Calculated properties

TiTe2 [R3m], sheet, 4 layers; r2SCAN (remark: doubtful); work function: 5.2 eV [expt.: TiTe2 (1T-CdI2 type, P-3m1): work function 5.5 eV ((001) face, very-low-energy electron diffraction)]
tetragonal YTiSi [P4/nmm], (100)-oriented surface, 10.1 Å thin film; PBE; work function: 3.5 eV
rock-salt NbC [Fm-3m], (001) surface, 13.3 Å film; PBE; work function: 3.6 eV [expt.: NbC (Fm-3m): work function 4.02 eV (298 K)]
IrSn4 [Ccce], (001) surface, 12.6 Å film; r2SCAN+SOC; work function: 4.4 eV
CrMn2O6, vanadium dopant on a Cr site in a sheet, site fraction 1/4; PBE; work function: 7.0 eV
tantalum(IV) sulfide, 2D form, at an in-plane biaxial strain of +4%; PBE; work function: 6.0 eV
rhombohedral graphite (carbon) [R-3m], 2D form, 3 monolayers; HSE06 (remark: doubtful); work function: 4.3 eV [expt.: C (graphene, P63/mmc): work function 4.6 eV (monolayer)]
trigonal Ni2In3 [P-3m1], (0001)-oriented surface, 15.8 Å thin film; PBEsol; work function: 4.3 eV
rock-salt HfN [Fm-3m], (110) surface, 4.8 Å film; LDA; work function: 4.0 eV [expt.: HfN (Fm-3m): work function 3.7 eV]
HfZrZn [I4mm], (110) surface, 9.1 Å film; PBEsol; work function: 4.2 eV
rhombohedral RuIrSi4 [R-3m], (11-20)-oriented surface, 5.7 Å thin film; PBEsol; work function: 4.8 eV
L11 NiCu, (10-10)-oriented surface, 5.0 Å thin film; PBEsol; work function: 4.8 eV
trigonal Sc2InN3 [P-3m1], (10-10)-oriented surface, 5.6 Å thin film; PBE; work function: 2.8 eV
epsilon-Ti2N [P42/mnm], (001) surface, 4.5 Å film; PBE; work function: 3.5 eV
B20 PtAl, (001)-oriented surface, 4.9 Å thin film; PBEsol; work function: 4.7 eV
tetragonal MoNi [P4/mmm], (110)-oriented surface, 9.2 Å thin film; rSCAN; work function: 4.4 eV
α′-Ag3In [Pm-3m], (111)-oriented surface, 9.6 Å thin film; LDA; work function: 4.7 eV
orthorhombic Si2CGe [Pmn21], (100)-oriented surface, 5.0 Å thin film; PBE; work function: 5.0 eV
tetragonal TiNbRu2 [P4/mmm], (110)-oriented surface, 4.4 Å thin film; r2SCAN; work function: 4.3 eV
Be2YTaSi2 [P-3m1], (11-20) surface, 3.7 Å film; PBEsol; work function: 4.3 eV
Bi2Te3-type diindium tritelluride, 2D form, 1-layer; PBE+D3(BJ); work function: 5.3 eV
monoclinic W2MoSi6 [C2/m], (100)-oriented surface, 15.6 Å thin film; r2SCAN+SOC; work function: 4.6 eV
C14 Be2Cr, (10-10)-oriented surface, 10.9 Å thin film; PBE (remark: doubtful); work function: 4.6 eV
cubic BaCuInH6 [F-43m], (110)-oriented surface, 10.8 Å thin film; PBE+D4; work function: 3.8 eV